First-principles data

Crystal & Space group & System & Method & Result & experiment \\
\hline
rutile nickelous fluoride & - & - & B3LYP & calculated least direct gap 5.64 eV & band gap = 9.0 eV \\
bismuth tellurium chloride & #186 & cell and ions relaxed in r2SCAN+rVV10 & r2SCAN+rVV10 with independent particles and HSE06's gap, where absorption reaches 1 per μm & calculated optical gap 2.13 eV & band gap = 0.77 eV (an absorption edge that doping may raise slightly, at 5 K, by infrared transmission, on thin flakes) \\
zircon-type gadolinium orthovanadate & - & - & PBEsol & spin moment of Gd 6.81 μB & - \\
LiIn & Fd-3m & - & LDA & longitudinal speed of sound 3.50 km/s; transverse speed of sound 1.77 km/s; Debye temperature 208 K & - \\
K$_3$Nb$_2$AsSe$_{11}$ & #9 & - & HSE06 & volume 29.6 Å³ per atom & volume = 27.76 Å³/atom (diffraction) \\
AlTi$_4$N$_3$ & #194 & - & r2SCAN+D4 & elastic constant C33 401 GPa; elastic constant C44 174 GPa; elastic constant C66 168 GPa & - \\
MgCu2-type YFe$_2$ & - & - & LDA & magnetic moment 0.86 μB per atom & saturation moment per atom = 0.967 μB (0 K) \\
monoclinic lanthanum dititanate & - & - & BEEF-vdW & formation energy -3.37 eV per atom & - \\
α-scandium & - & - & revPBE+D3 & lattice constant a 3.253 Å; lattice constant c 5.047 Å & a = 3.31, c = 5.28 Å (hexagonal) \\
rock salt ytterbium(II) sulfide & - & - & HSEsol & isotropic shear modulus 48.4 GPa; isotropic Young's modulus 115 GPa; isotropic Poisson's ratio 0.191; elastic constant C11 157 GPa; elastic constant C12 15.0 GPa; elastic constant C13 15.0 GPa & - \\
NaAsSe$_2$ & #61 & - & rVV10 & volume 26.5 Å³ per atom & volume = 26.13 Å³/atom (diffraction) \\
tungsten(IV) chloride & #12 & - & B3LYP & calculated least direct gap 1.86 eV & - \\
scheelite-type BaWO4 & I41/a & - & revTPSS & elastic constant C33 77.8 GPa; elastic constant C44 25.7 GPa; elastic constant C66 33.2 GPa & - \\
KTA & #33 & - & BLYP & electronic permittivity 3.68 & - \\
orthorhombic cupric telluride & - & - & rVV10 & lattice constant a 3.294 Å; lattice constant b 4.047 Å; lattice constant c 7.128 Å & a = 3.154, b = 4.093, c = 6.962 Å (vulcanite, orthorhombic Pmmn, on the paper's own axes) \\
CsSbSe$_2$ & #14 & - & PBEsol & formation energy -0.70 eV per atom & - \\